Compound	Space group	Case	Functional	Remark	Result	lab value
LaCu<sub>2</sub>BiO<sub>2</sub>Te<sub>2</sub>	P4mm, #99	neutral O vacancy (V<sub>O</sub>), 32-atom cell	HISS	-	computed maximum gap around the Fermi energy 1.200 eV; computed energy gap between occupied and unoccupied states 1.200 eV	-
K<sub>2</sub>GeCl<sub>6</sub>	I4/m, #87	neutral H interstitial (H<sub>i</sub>), 36-atom cell	r2SCANh	doubtful: the result may have an error that comes from the set-up or the analysis	computed maximum gap around the Fermi energy 2.009 eV	-
lead metastannate (PbSnO<sub>3</sub>)	C2/c, #15	neutral O vacancy (V<sub>O</sub>) (site 2 of 3), 40-atom cell	r2SCAN meta-GGA	-	computed maximum gap around the Fermi energy 1.598 eV; computed energy gap between occupied and unoccupied states 1.598 eV	undoped PbSnO3 (Fd-3m): band gap 2.8 eV (powder, UV-vis diffuse reflectance)
Ca4AsBiO	I4mm	N substituting for O, 1 in 5	WC	-	computed maximum gap around the Fermi energy 1.096 eV; computed energy gap between occupied and unoccupied states 0.000 eV	-
SrNi<sub>2</sub>As<sub>2</sub>O<sub>8</sub>	R-3, #148	-	HSE06 hybrid DFT	-	computed maximum gap around the Fermi energy 4.545 eV; computed energy gap between occupied and unoccupied states 4.545 eV; largest single-site spin moment (m<sub>max</sub>) 1.747 μB	-
B3P2As	P3m1	neutral B vacancy (next to 1 As and 3 P), 24-atom cell	HSE06 hybrid DFT	-	computed maximum gap around the Fermi energy 0.648 eV; computed energy gap between occupied and unoccupied states 0.000 eV	-
ZnFePO<sub>5</sub>	P-1, #2	-	HSE06 hybrid DFT	-	computed maximum gap around the Fermi energy 3.379 eV; computed energy gap between occupied and unoccupied states 3.379 eV; largest single-site spin moment (m<sub>max</sub>) 4.101 μB	-
cadmium stannate (Cd<sub>2</sub>SnO<sub>4</sub>)	Pbam, #55	Cd-site Co (Co<sub>Cd</sub>), 1 in 8	HSE06 hybrid DFT	doubtful	computed maximum gap around the Fermi energy 1.886 eV	-